Calculated properties

| formula | space group | case | method | remark | result | expt. |
|---|---|---|---|---|---|---|
| inverse perovskite K3AuO | - | - | DFT (PBEsol) | without LO-TO splitting | highest Γ-point phonon frequency 241 cm^-1 | - |
| scandium thallium indium chloride ScTl2InCl6 | R3 | - | rev-vdW-DF2 | - | calculated minimum direct band gap 2.661 eV | - |
| Nb4GeC2Sb | P-6m2 | - | OFR2 | - | DOS within ~0.2 eV of EF 0.519 states/eV per atom | - |
| In2Ga3P3As2 | R3m | - | DFT (PBEsol) | - | incompressibility 69 GPa | - |
| Fe3Al | Fm-3m | +3.6% biaxial strain in the (111) plane | LAK | - | mean atomic volume 14 Å³/atom | - |
| intermetallic Mg2AlSn | I4/mmm | - | hybrid DFT (HSE06) | without LO-TO splitting | highest Γ-point phonon frequency 242 cm^-1 | - |
| intermetallic PtZn3 | Pmm2 | - | DFT (LDA) | without LO-TO splitting | highest Γ-point phonon frequency 250 cm^-1 | - |
| Ti2S2SeTe | P3m1 | - | hybrid DFT (HSE06) | - | calculated electronic band gap 0.0 eV | - |
| sodium gallium tin oxide NaGaSnO4 | I-4 | - | DFT (LDA) | doubtful: it relaxed to a cell whose proportions differ from the given one's by over 8% | mean atomic volume 15 Å³/atom | - |
| copper indium gallium telluride Cu2InGaTe4 | I-4 | - | GW (G₀W₀@PBEsol) | - | calculated electronic band gap 1.4 eV | Cu2InGaTe4 (alloy, I-42d): band gap = 1.27 eV (film, optical absorption) |
| intermetallic Au4In7Pd | P-43m | - | hybrid DFT (HSE06) | - | DOS within ~0.4 eV of EF 0.355 states/eV per atom; highest zone-center phonon frequency of the computed cell 155.6 cm^-1 | - |
| intermetallic Sr2PtZn3 | R-3m | - | DFT (PBEsol) | - | ρ0λ within the basal plane 10.47 10⁻¹⁶ Ω m²; out-of-plane (c-axis) ρλ product 12.26 10⁻¹⁶ Ω m²; isotropic Poisson ratio (VRH) 0.316; polycrystalline longitudinal sound velocity 3.586 km/s; polycrystalline shear wave velocity 1.862 km/s; θD from elastic constants 227.0 K | - |
| Cs2MgI3Br | Immm | - | vdW-DF-C09 | - | mean atomic volume 42 Å³/atom | - |
| Sc2Ni2Si | Immm | -1.5% biaxial strain in the (001) plane | SevenNet-l3i5 (machine-learned potential) | - | mean atomic volume 15 Å³/atom | - |
| CaZn3SeTeS2 | Pmm2 | - | hybrid DFT (HSE06) | - | incompressibility 54 GPa | - |
| magnesium cadmium sulfide Mg2Cd3S5 | R-3m | - | hybrid DFT (HSE06) | - | calculated minimum direct band gap 2.114 eV | - |
| Hg2Cd4SeTe5 | P3m1 | - | hybrid DFT (HSE06) | - | ΔHf -0.5 eV/atom | - |
| GeSnO4 | P2/c | - | DFT (r2SCAN) | - | theoretical density 6.738 g/cm³; average nearest-neighbor distance ⟨dNN⟩ 1.908 Å; a-axis lattice constant 4.560 Å; b 5.524 Å; c-axis length 5.001 Å; β (conventional cell) 92.49 degrees | - |
| zirconium titanium oxide Zr3TiO8 | P-43m | - | HSE06+BSE | - | binding energy of the first direct exciton 0.575 eV; optical gap (lowest bright exciton) 4.611 eV; real part of the complex refractive index at 589 nm with excitonic effects 2.358 | - |
| Rb3NaAuICl2 | Pm | - | DSH+SOC | - | calculated electronic band gap 4.6 eV | - |
| intermetallic TaVSn2 | I4mm | - | DFT (PBEsol) | - | mean atomic volume 20 Å³/atom | - |
| sodium calcium lanthanum bromide NaCaLaBr6 | P3 | on the lattice of NaSrLaBr6 | MACE-MPA-0 (machine-learned potential) | without LO-TO splitting | highest Γ-point phonon frequency 135 cm^-1 | - |
| lanthanum aluminum indium oxide LaAlIn2O6 | R-3 | - | hybrid DFT (HSE06) | - | calculated minimum direct band gap 4.206 eV | - |
| zinc indium tin oxide ZnIn2SnO6 | R3 | +2.4% uniaxial strain along [0001] | DFT (r2SCAN) | - | εs 14 | - |
| Na2YAgI5Br | P1 | - | MACE-MPA-0 (machine-learned potential) | doubtful: the cell and its end members may not have kept one structure | energy relative to the composition-weighted average of Na2YAgI6 and Na2YAgBr6 in their R3 forms -8.203 meV/atom | - |
| intermetallic TiCoCuAl | Pmm2 | - | PET-OMat-S (machine-learned potential) | - | lowest zone-centre optic mode frequency (negative when imaginary) 109.6 cm^-1 | - |
| Cd2ZnSeTe2 | C222 | - | DFT (PBEsol) | doubtful: the gap is so narrow that the bands may be crossed or inverted | calculated minimum direct band gap 0.249 eV | - |
| B2CSe | I-42d | - | hybrid DFT (HSE06) | - | calculated electronic band gap 1.6 eV | - |
| Ga5SbAs4 | I-4 | - | DFT (PBEsol) | - | incompressibility 65 GPa | - |
| cadmium mercury selenide CdHgSe2 | P4/mmm | - | WC | - | lowest zone-centre optic mode frequency (negative when imaginary) 33.26 cm^-1 | - |
| W3MoRu2 | Cmmm | - | BEEF-vdW | - | DOS within ~0.2 eV of EF 0.850 states/eV per atom | - |
| TiRh2In | Fm-3m | - | DFT (r2SCAN) | without LO-TO splitting | highest Γ-point phonon frequency 206 cm^-1 | - |